Simulation summary

Q: What does PBEsol give for tetragonal CdHgTe2 [P-4m2] (at 1 GPa)?
A: The softest optical mode frequency at q = 0 (negative if unstable) is 22.54 cm-1.

Task: estimate the PBE result for trigonal InScNP [P3m1] (on the lattice of InScNAs).
Answer: softest optical mode frequency at q = 0 (negative if unstable) 93.54 cm-1

Q: What does PET-MAD-S 1.6 (machine-learned potential) give for cubic Li2MgCd [Fm-3m]?
A: The softest optical mode frequency at q = 0 (negative if unstable) is 132.3 cm-1.

Task: estimate the PBE result for zinc-blende ZnS [F-43m] (+0.5% uniaxial strain along [110]).
Answer: softest optical mode frequency at q = 0 (negative if unstable) 259.1 cm-1, average ε∞ 5.925 and directionally averaged long-wavelength refractive index 2.434
In the lab, unstrained ZnS (F-43m) shows a refractive index of 2.37 (at 589 nm). In the lab, unstrained ZnS (zincblende, F-43m) shows an electronic permittivity of 5.

Q: What does PBE give for YCd4AsO4 [P4/mmm]?
A: The softest optical mode frequency at q = 0 (negative if unstable) is 50.81 cm-1.

Q: What does PBEsol give for tetragonal Pb3S2Se [I4/mmm]?
A: The softest optical mode frequency at q = 0 (negative if unstable) is 29.36 cm-1.

Q: What does vdW-DF-cx give for C [Fd-3m] (-2% uniaxial strain along [001])?
A: The softest optical mode frequency at q = 0 (negative if unstable) is 1324 cm-1.

Q: What does MACE-MPA-0 (machine-learned potential) give for Co3S4 [Fd-3m] (+1.5% biaxial strain in the (001) plane)?
A: The softest optical mode frequency at q = 0 (negative if unstable) is 108.2 cm-1.

Task: estimate the GFN1-xTB (tight binding) result for rhombohedral InAlPAs [R3m] (-1.5% biaxial strain in the (0001) plane).
Answer: softest optical mode frequency at q = 0 (negative if unstable) -25.49 cm-1

Q: What does PBE+D3(BJ) give for rock-salt LiCl [Fm-3m] (+1% biaxial strain in the (001) plane)?
A: The softest optical mode frequency at q = 0 (negative if unstable) is 200.0 cm-1.

Task: estimate the PBE result for TaNb3As2P2 [Cm] (-0.8% uniaxial strain along [010]).
Answer: softest optical mode frequency at q = 0 (negative if unstable) 125.7 cm-1

Q: What does PET-OMat-S (machine-learned potential) give for tetragonal WNiCuAl [P4mm]?
A: The softest optical mode frequency at q = 0 (negative if unstable) is 135.0 cm-1.

Task: estimate the GFN1-xTB (tight binding) result for hexagonal ZrMoSe4 [P-6m2] (remark: doubtful: it relaxed to a cell whose proportions differ from the given one's by over 8%).
Answer: softest optical mode frequency at q = 0 (negative if unstable) 11.02 cm-1

Q: What does MACE-MPA-0 (machine-learned potential) give for monoclinic BaSrSb4O12 [P2/m]?
A: The softest optical mode frequency at q = 0 (negative if unstable) is 63.63 cm-1.

Task: estimate the PBE result for trigonal GaAl2 [P-3m1] (+1.5% uniaxial strain along [0001]).
Answer: softest optical mode frequency at q = 0 (negative if unstable) 58.61 cm-1

Q: What does PET-OMat-S (machine-learned potential) give for orthorhombic tantalum pentoxide [Pmmn]?
A: The softest optical mode frequency at q = 0 (negative if unstable) is 22.26 cm-1.

Q: What does GFN1-xTB (tight binding) give for trigonal GeBi4Te7 [P-3m1] (-0.75% uniaxial strain along [1-100])?
A: The softest optical mode frequency at q = 0 (negative if unstable) is -151.5 cm-1.

Q: What does PBEsol give for CsKBrI [P4mm] (+2% biaxial strain in the (100) plane)?
A: The softest optical mode frequency at q = 0 (negative if unstable) is 24.12 cm-1, the average ε∞ is 2.683 and the directionally averaged long-wavelength refractive index is 1.638.

Task: estimate the PBEsol result for cubic GeSi7 [P-43m].
Answer: softest optical mode frequency at q = 0 (negative if unstable) 106.7 cm-1

Task: estimate the PBEsol result for tetragonal cesium superoxide [I4/mmm] (-3.6% biaxial strain in the (001) plane).
Answer: softest optical mode frequency at q = 0 (negative if unstable) 154.4 cm-1

Q: What does PBE give for hexagonal hafnium nitride [P63/mmc] (-3% biaxial strain in the (0001) plane, other dimensions held)?
A: The softest optical mode frequency at q = 0 (negative if unstable) is 139.8 cm-1.

Task: estimate the PET-OMAD-S (machine-learned potential) result for In2AlPSb2 [I-4m2].
Answer: softest optical mode frequency at q = 0 (negative if unstable) 48.91 cm-1

Q: What does r2SCAN give for trigonal GaAl2P2Sb [P3m1]?
A: The softest optical mode frequency at q = 0 (negative if unstable) is 60.08 cm-1.

Q: What does PBE give for KAlNb2O6 [P4/mmm]?
A: The softest optical mode frequency at q = 0 (negative if unstable) is -180.2 cm-1.